monoclinic TaVW2 in P2/m by DFT-HSE06 -> average volume per atom 15.7 A^3/atom
211 MAX phase Ta2AlC, biaxial ε_∥ = -1%, (11-20) plane by PET-MAD-S 1.6 (machine-learned potential) (remark: without LO-TO splitting) -> highest Γ-point phonon frequency 621 cm⁻¹
La3In2Ga in P-3m1, -0.75% uniaxial strain along [11-20] by DFT-r2SCAN -> lowest q = 0 optical phonon frequency ν_opt (minus sign if imaginary) 59.07 cm⁻¹
tetragonal MgY2SnN4 in I-42m by DFT-PBEsol -> ΔE_f -0.91 eV/atom
rhombohedral CdO in R3m by mBJ -> calculated electronic band gap 1.53 eV [lab value: CdO (Fm-3m): optical gap 2.2 eV]
MgZn2Se2Te in Imm2 by DFT-r2SCAN -> ΔE_f -0.90 eV/atom
tetragonal KCsO in P4/nmm by DFT-PBEsol -> average volume per atom 26.8 A^3/atom
tetragonal Cd5SSe4 in I-4m2 by r²SCAN+D3(BJ)-ATM -> CBM effective mass 0.11 m0
rhombohedral AlB3As4 in R3m by DFT-HSE06 -> calculated electronic band gap 0.76 eV
chalcopyrite AgAlSe2 in I-42d, +2% [001] uniaxial strain by DFT-HSE06 -> average volume per atom 24.8 A^3/atom [lab value: unstrained AgAlSe2 (I-42d): volume 23.83 Å³/atom (diffraction)]
trigonal Ti2CCl2 in P-3m1 by LDA+U -> DOS within ~0.2 eV of E_F 0.336 states/eV per atom
orthorhombic Ba2Ni2SnSbGe4 in Amm2 by DFT-r2SCAN -> ΔE_f -0.45 eV/atom
orthorhombic SrPdH4 in Immm by HSEsol -> lowest q = 0 optical phonon frequency ν_opt (minus sign if imaginary) 110.0 cm⁻¹
tetragonal Ca3ZnSn2 in P4/mmm by DFT-HSE06 -> ΔE_f -0.49 eV/atom
rhombohedral InAl4As4Sb in R3m by PET-MAD-S 1.6+D3(BJ) (machine-learned potential) -> stiffness matrix element C44 29.97 GPa, VRH Poisson's ratio 0.276, empirically predicted hardness H_V 4.987 GPa, longitudinal sound velocity v_l (polycrystalline) 4.986 km s⁻¹, polycrystalline transverse sound velocity 2.772 km s⁻¹, Debye temperature (elastic) 314.8 K
TaHf3C4 in Pm-3m by WC -> ΔE_f -0.95 eV/atom